formula	symmetry	case	theory	remark	volume [Å^3/atom]	expt.
orthorhombic TaLaN₂O	Fmmm	-	PBEsol	-	13	-
triclinic C₁₄H₁₄N₄O₆	P1̄	pressurized to 1 GPa	HSE06+D3	-	9	C14H14N4O6 (P-1) at ambient pressure: volume 9.08 Å³/atom (100 K, diffraction)
tetragonal AlAgSe₂	P4̄m2	-3% (001) biaxial strain	HSE06	-	24	unstrained AlAgSe2 (I-42d): volume 23.83 Å³/atom (diffraction)
cubic OsAc₂NaSe₆	Fm3̄m	-	PBEsol	-	25	-
monoclinic Te₂PtS₆	C2/m	+0.75% axial strain in the [010] direction	rev-vdW-DF2	-	23	-
trigonal BiNi₉Sb₂O₃	P3̄m1	-	PBEsol	-	12	-
tetragonal AuNiAg₂	P4/mmm	-	LDA	-	15	-
orthorhombic BN	Fmm2	-	rVV10	-	9	BN (F-43m): volume 5.91 Å³/atom (diffraction)
tetragonal Pt₃Co₄	I4/mmm	-	r²SCAN	-	13	-
SrPbCu4O6	C2/m	-1.5% uniaxial strain along [100]	r²SCAN	-	13	-
Cu6MnO8	Fm-3m	-	MACE-MPA-0 (machine-learned potential)	-	10	-
rhombohedral NaCl₃	R3̄m	-	vdW-DF-cx	-	29	-
trigonal ReMoNb₂Se₈	P3m1	-1% (0001) biaxial strain	GFN1-xTB (tight binding)	doubtful: it relaxed to a cell whose proportions differ from the given one's by over 8%	18	-
tetragonal Cu₃Pd₅	P4/mmm	-	PBEsol	-	13	-
tetragonal Al₃CoAg₂Mo₂	P4mm	-	PET-OMat-S (machine-learned potential)	-	15	-
hexagonal Al₃Cu₂RhSc₃	P6̄2m	-	MACE-MPA-0 (machine-learned potential)	doubtful: it relaxed to a cell whose proportions differ from the given one's by over 8%	17	-